Within MS2, LiI [Fm-3m] is found to have an a-axis lattice constant of 5.956 Å. In experiments on LiI (Fm-3m), a = 6.04 Å.
monoclinic Re₄Si₇ [Cm, monoclinic] was studied in r2SCAN+D4, where its calculated electronic band gap equals 0.00 eV. Experiment gives ReSi1.75 (alloy, triclinic, P1) a band gap of 0.12 eV (298 K, indirect, optical measurements).
siderite (FeCO3) [R-3c] was studied in MS2, where its mean atomic volume equals 8.3 Å^3/atom. Experimentally, it has a volume of 9.75 Å³/atom (diffraction).
Within r2SCAN+rVV10, corrected for spin-orbit coupling, monoclinic BiCdO₂Cl [P2₁/m, monoclinic] is found to have a heat of formation of -1.35 eV/atom.
chalcopyrite ZnGeAs₂ was studied in BEEF-vdW, where its heat of formation equals -0.17 eV/atom. In the lab, ZnGeAs2 (I-42d) shows a formation enthalpy of -0.19 eV/atom.
pyrochlore Yb₂Ti₂O₇ was studied in r2SCANh, where its net magnetic moment μ equals 0.18 Bohr magnetons per atom.
Within DFT-PBEsol, rhombohedral LaAlO3 [R-3c] is found to have an a-axis lattice constant of 5.353 Å and a unit-cell parameter c of 13.049 Å. Experimentally, it has a = 3.78 Å (perovskite).
Within DFT (LDA), orthorhombic IrGe [Pnma, orthorhombic] is found to have a mean atomic volume of 15.2 Å^3/atom. In experiments on it, the volume is 15.37 Å³/atom (diffraction).
tetragonal KHF₂ was studied in DFT-PBEsol, where its a-axis lattice constant equals 5.626 Å and its unit-cell parameter c equals 6.761 Å. Experimentally, it has a = 5.67, c = 6.81 Å (diffraction).
Within B3LYP, SrMg3SiN4 [I41/a] is found to have a calculated smallest direct band-gap energy Eg,dir of 4.58 eV.
Within HSEsol, chalcopyrite MgSiP2 [I-42d] is found to have a calculated electronic band gap of 1.85 eV. Experiment gives MgSiP2 (I-42d) a band gap of 2.03 eV (chalcopyrite, 298 K, pseudodirect, E perpendicular to c, photoconductivity).
monoclinic InCl₃ [C2/m, monoclinic] was studied in PBE0, where its calculated electronic band gap equals 5.89 eV.
LaCoGe3 [I4mm] was studied in DFT (LDA), where its spin moment per Co atom equals 0.00 μB.
Within DFT (LDA), α-Li₃BO₃ is found to have an a-axis lattice constant of 3.161 Å, a cell length b of 9.034 Å, a unit-cell parameter c of 8.150 Å and an interaxial angle β of 100.60 degrees.
Within MACE-MPA-0 (a learned potential that was trained on PBE), at its own relaxed structure and not DFT's, Cu3Au-type PdCu₃ is found to have a mean atomic volume of 12.9 Å^3/atom. Measurements on PdCu3 (Pm-3m) find a volume of 12.56 Å³/atom (diffraction).
Within HSEsol, sillenite-type Bi₁₂GeO₂₀ is found to have a clamped-ion dielectric permittivity ε(∞) of 5.42.
Within vdW-DF3-opt2, tetragonal Na₃WO₄Cl [P4/nmm, tetragonal] is found to have a heat of formation of -2.23 eV/atom.
Within rev-vdW-DF2, tetragonal LiBa₄Ga₅Se₁₂ [P4̄2₁c, tetragonal] is found to have an a-axis lattice constant of 13.678 Å and a unit-cell parameter c of 6.534 Å. In experiments on it, a = 13.591, c = 6.515 Å (93 K, diffraction).
Within HSE06+D3, beta-SiC is found to have a Debye temperature of 1199 K. Experimentally, it has a Debye temperature of 1200 K (3C, quoted as acoustic-phonon Debye temperature, approximate).
Within rev-vdW-DF2, Magnéli phase V₄O₇ is found to have a longitudinal sound speed of 8.30 km/s, a shear wave velocity of 4.32 km/s and a Debye temperature of 664 K. Experiment gives it a Debye temperature of 729 K.
Within BEEF-vdW, Ta₄AlC₃ MAX phase is found to have a G (polycrystalline average) of 152 GPa, an isotropic Young's modulus of 377 GPa, an isotropic Poisson's ratio of 0.235, a C11 of 441 GPa, a C12 of 149 GPa and a C13 of 146 GPa. Measurements on it find a shear modulus of 132 GPa, a Young's modulus of 324 GPa (β, 413 MAX phase) and a Poisson's ratio of 0.23 (β).
alpha-WCl₆ was studied in optB86b-vdW, where its mean atomic volume equals 25.3 Å^3/atom. When it is measured, the volume is 25.50 Å³/atom (diffraction).
Within DFT-HSE06, zircon-type HoPO₄ is found to have a bulk modulus of 151 GPa. As measured, it has a bulk modulus of 152 GPa (zircon, single crystal, 300 K, high-pressure single-crystal XRD).
orthorhombic Ta₃N₅ [Cmcm, orthorhombic] was studied in PBE0, where its calculated smallest direct band-gap energy Eg,dir equals 3.16 eV.
Within RPBE, hexagonal NbCo₃ [P6₃mc, hexagonal] is found to have a mean atomic volume of 12.7 Å^3/atom.
Within vdW-DF3-opt2, alpha-Sr₃(PO₄)₂ is found to have a C33 of 206 GPa, a C44 of 48.2 GPa and a C66 of 47.3 GPa.
rutile FeF2 [P42/mnm] was studied in BEEF-vdW, with its ensemble's spread, where its heat of formation equals -2.12 eV/atom. As measured, FeF2 (P42/mnm) has a formation enthalpy of -711.3 kJ/mol, or -2.457 eV/atom (298 K).
Within PBE0, orthorhombic YbCl₂ [Pbca, orthorhombic] is found to have a mean atomic volume of 26.1 Å^3/atom. As measured, YbCl2 (Pbca) has a volume of 25.61 Å³/atom (diffraction).
Within r2SCAN0, BaY2ZnO5 [Pnma] is found to have a calculated electronic band gap of 5.83 eV.
cubic Co₂MnSn [Fm3̄m, cubic] was studied in revPBE, where its spin moment per Co atom equals 0.99 μB and its spin moment per Mn atom equals 3.21 μB. In the lab, it shows an ordered moment of 0.75 μB (L2_1, for Co) and an ordered moment of 4 μB (L2_1, for Mn).
PbCl2-type SnCl₂ was studied in vdW-DF-cx, where its a-axis lattice constant equals 7.652 Å, its cell length b equals 4.351 Å and its unit-cell parameter c equals 9.149 Å. In the lab, it shows a = 7.793, b = 4.43, c = 9.207 Å (diffraction, on the paper's own axes).
crednerite (CuMnO₂) (on the r2SCAN+U structure) was studied in CAM-B3LYP, where its calculated smallest direct band-gap energy Eg,dir equals 5.54 eV.